DFT results

## HfIr6Si4 (space group P-6m2), neutral Hf-on-Ir antisite (12-fold site), 33-atom cell
r2SCAN results
average outward breathing displacement of the defect's nearest neighbours: 0.050 Å
largest displacement magnitude among host-lattice atoms: 0.173 Å

## half-Heusler NbCoGe, substitutional W impurity at the Nb site, site fraction 1/8
HSE06 results
remark: doubtful
net μ_spin per cell: 0.250 Bohr magnetons
largest atomic spin magnetic moment: 0.089 Bohr magnetons

## NbPO5 (space group P4/nmm), V substituting for Nb, 1 in 4
DSH results
calculated max. energy gap near EF: 4.652 eV
calculated occupied-unoccupied gap: 4.652 eV

## Hf2Ta2C3 (space group No. 160)
PBEsol results
mean density of states in a window of roughly ±0.2 eV centred on EF: 0.360 states/eV per atom

## Zn6S5Se (space group C2), (100) surface, 5.7 Å film
Stillinger-Weber (force field) results
surface energy γ: 1.16 J/m2

## VPd5Au2 (space group I4/mmm), (100) surface, 9.8 Å film
SOGGA results
mean density of states in a window of roughly ±0.2 eV centred on EF: 0.854 states/eV per atom
spin polarization near the Fermi level: 33.67 %
largest atomic spin magnetic moment: 1.172 Bohr magnetons

## Cd4S2TeSe (space group No. 82)
r2SCAN results
K0: 53 GPa

## Nb3S4 (space group No. 176), substitutional Ru impurity at the Nb site, site fraction 1/12
r2SCAN results
substitution energy: 2.19 eV

## (1 1 0)-oriented Cd4SnS5 surface (space group No. 139), t_film = 10.9 Å
r²SCAN+SOC results
remark: doubtful: it includes the strain energy of another functional's geometry
surface energy γ: 0.29 J/m2

## (10-10)-oriented MgCu3Zn2 surface (space group No. 194), t_film = 7.2 Å
HSE03 results
WF: 4.30 eV

## GaAlNAs (space group No. 17), substitutional Se impurity at the As site, site fraction 1/8
r2SCAN results
mean density of states in a window of roughly ±0.4 eV centred on EF: 0.067 states/eV per atom

## Ti3AlB4 (space group Pmmm)
r2SCAN results
mean density of states in a window of roughly ±0.4 eV centred on EF: 0.418 states/eV per atom

## Sn3GeS2Se6 (space group No. 156), neutral Se-site vacancy (site 6 of 6), 36-atom supercell, elemental reference states
rev-vdW-DF2 results
formation energy: 0.25 eV

## SrMn2F6 (space group P-31m), (10-11) surface, 10.5 Å film
HSE06 results
calculated Eg: 4.47 eV

## (1 1 0)-oriented W3Mo4 surface (space group No. 12), t_film = 8.6 Å
r2SCAN results
WF: 4.37 eV

## Pb2SSe (space group Cmmm), Sn substituting for Pb (next to 2 S and 4 Se), 12.5% Sn
r2SCAN results
calculated max. energy gap near EF: 0.337 eV
calculated occupied-unoccupied gap: 0.337 eV
measured: undoped PbS0.5Se0.5 (alloy, Fm-3m): band gap = 0.33 eV (300 K)